GGA-PBE predicts that a 2D slab of Sn2SSe (uniaxial strain of +1.6% in the sheet plane, transverse to the shortest primitive vector) has a lateral strain ε_lat (in-plane) of -0.615 %. PET-OMAD-S (machine-learned potential) gives B5AlN3Sb3 (Pm) an average volume per atom of 14.9 Å^3/atom. revTPSS predicts that TaNbN2 (C2) has a hole effective mass (harmonic mean over directions) of 0.171 m₀. PET-MAD-S 1.6 (machine-learned potential) gives MgInS2I (P2/m) an average volume per atom of 26.9 Å^3/atom. DFT-LDA gives CoNi (Fd-3m) a density of electronic states g(E) within roughly 0.4 eV on either side of the Fermi level of 1.188 states/eV per atom, a spin polarisation in the vicinity of the Fermi level of -64.55 % and a largest on-site spin moment of 1.639 μB. In the lab, CoNi (alloy, Fm-3m) shows an ordered moment of 1.8 μB (for Co, neutron diffuse scattering). PET-MAD-S 1.6 (machine-learned potential) gives Ga5AlN6 (Cm) a ΘD (elastic) of 659.7 K. r²SCAN predicts that TiMoSi2 (Pmm2) ((001) in-plane biaxial strain of +1.5%) has a maximum first-shell bond length around molybdenum of 3.163 angstrom and a (001) out-of-plane strain of -1.569 %. MACE-MPA-0 (machine-learned potential) predicts that Ca2Ni6P5 (I4/mmm) (uniaxially strained by -1.5% along [001]) has an E_strained − E_unstrained of 1.456 meV atom⁻¹ and a σ (uniaxial, tension positive) of -2.273 GPa. GGA-PBE predicts that a sheet of AgInI2 (+1.6% uniaxial strain along a shortest lattice vector, other dimensions held) has a mean nearest-neighbour distance of 2.956 angstrom, a thickness between the outermost atoms of 5.359 angstrom, a shortest Ag nearest-neighbour distance of 2.867 angstrom and a maximum first-shell bond length around silver of 3.131 angstrom. GGA-PBEsol predicts that Rb2InCuCl6 (Fm-3m) has a density of electronic states g(E) within roughly 0.2 eV on either side of the Fermi level of 0.183 states/eV per atom. PET-OMat-S (machine-learned potential) predicts that rock-salt HfN ((001) in-plane biaxial strain of -0.5%) has a lowest optical phonon frequency at Γ (imaginary shown as negative) of 468.2 cm⁻¹. PBE+D3(BJ) predicts that TiTaTe4 (P-3m1) (uniaxially strained by -3% along [11-20]) has a mean transverse normal strain of 0.842 %. PBE+D3(BJ) predicts that In3GaTeSe3 (Cm) (uniaxially strained by -1% along [001]) has a unit-cell edge length a of 16.92 angstrom, a unit-cell edge length b of 4.039 angstrom, a c-axis length of 6.923 angstrom, a density of 5.522 g/cm³, a mean nearest-neighbour distance of 2.620 angstrom and a shortest Ga nearest-neighbour distance of 2.532 angstrom. GGA-PBEsol predicts that Mg2ZnO3 (I4/mmm) ((001) in-plane biaxial strain of +1.6%) has an average volume per atom of 9.7 Å^3/atom. PET-OMat-S (machine-learned potential) gives NiAs-type CrTe ((0001) in-plane biaxial strain of -1%) (remark: not the ground state) an E_strained − E_unstrained of 1.473 meV atom⁻¹ and a mean biaxial stress (tension positive) of -0.998 GPa. GGA-PBEsol gives Mn3PtZn4 (Cmmm) (non-spin-polarized) an average volume per atom of 12.5 Å^3/atom. MACE-MPA-0 (machine-learned potential) predicts that TaVSe5 (I4mm) (at 2 GPa) has an average volume per atom of 35.6 Å^3/atom. DFT-LDA gives NbWO4 (I-4m2) (+2.25% uniaxial strain along [100]) a density of electronic states g(E) within roughly 0.2 eV on either side of the Fermi level of 0.236 states/eV per atom, an E_strained − E_unstrained of 12.02 meV atom⁻¹ and a σ (uniaxial, tension positive) of 15.53 GPa. PET-OMAD-S (machine-learned potential) predicts that Ca3Pb3Nb4S16 (C2/m) has a ΔEf of -0.97 eV per atom. GGA-PBE predicts that InGa3N4 (P3m1) has a compression modulus of 154 GPa. MACE-MPA-0+D3(BJ) (machine-learned potential) predicts that Pb2TiSnO6 (P4/mmm) has a lowest optical phonon frequency at Γ (imaginary shown as negative) of -214.1 cm⁻¹. GGA-PBE predicts that Cd2AlIn3O8 (R-3m) has a unit-cell edge length a of 6.506 angstrom, a c-axis length of 15.51 angstrom, a density of 6.348 g/cm³, a mean nearest-neighbour distance of 2.086 angstrom, a shortest O nearest-neighbour distance of 1.998 angstrom and a maximum first-shell bond length around oxygen of 2.240 angstrom. GGA-PBE gives PbGe2SiO8 (P2) (remark: without LO-TO splitting) a highest optical phonon frequency at Γ of 771 cm⁻¹. r²SCAN predicts that MnS2 (Pa-3) (non-spin-polarized) has an average volume per atom of 13.7 Å^3/atom.